Calculated properties

Formula; Symmetry; Method; Volume per atom [A^3/atom]; observed
PuNiZnO6; No. 15; r2SCAN+U; 11.2; -
NdCo9Si4; I4/mcm; r2SCAN meta-GGA; 12.2; -
CuNiSc2C; No. 123; r2SCAN meta-GGA; 14.8; -
rock-salt protactinium monocarbide; -; r2SCAN meta-GGA; 16.4; -
PbCa2SrCl8; No. 10; r2SCAN+rVV10; 29.5; -
CaSbAs; No. 63; r2SCAN+rVV10; 25.5; -
In3AsSe3; No. 8; r2SCAN+rVV10; 29.2; -
ZnLa3Ge2; No. 62; r2SCAN meta-GGA; 27.3; -
In2AuRh; No. 123; r2SCAN meta-GGA; 18.1; -
Ta2Mn3Ni; R-3m; r2SCAN meta-GGA; 13.9; -
Ga2Pd8Ge; No. 71; r2SCAN meta-GGA; 15.0; -
In2IrSr2; No. 12; r2SCAN meta-GGA; 28.9; -
Cu3(PO4)2 (copper(II) phosphate); No. 14; r2SCAN+U; 10.5; Cu3(PO4)2 (P-1): volume = 10.82 Å³/atom (diffraction)
AlCuCaGe2; No. 119; r2SCAN meta-GGA; 18.5; -
CuCa3; No. 62; r2SCAN meta-GGA; 32.6; -
PtNi6Sb; No. 225; r2SCAN meta-GGA; 12.3; -
Mg3TiRh4; R-3m; r2SCAN meta-GGA; 14.6; -
Ti5BBi3; No. 193; r2SCAN meta-GGA; 18.1; -
GaRh5B2; No. 71; r2SCAN meta-GGA; 12.2; -
Pd2LaSi2; No. 139; r2SCAN meta-GGA; 18.3; -
SnMg3Rb4Cl12; No. 229; r2SCAN+rVV10; 26.7; -
ZnFe4Ti; No. 216; r2SCAN meta-GGA; 12.9; -
Mo3Te2Se2S2; P3m1; r2SCAN+rVV10; 21.9; -
GaCu14Si; No. 38; r2SCAN meta-GGA; 11.7; -
CaNaSb; No. 189; r2SCAN+rVV10; 28.5; -
GaCo5; No. 12; r2SCAN meta-GGA; 11.3; -
Ir6MnCr; No. 123; r2SCAN meta-GGA; 13.8; -
PtMgGd; No. 189; r2SCAN meta-GGA; 21.6; volume = 21.44 Å³/atom (diffraction)
K3TlI4; I4/mmm; r2SCAN+rVV10; 42.7; -
CrMnSb2O8; No. 65; r2SCAN+U; 11.0; -
OsHg3F6; No. 12; r2SCAN+rVV10; 16.1; -
TaAsO4; Pnna; r2SCAN meta-GGA; 13.3; -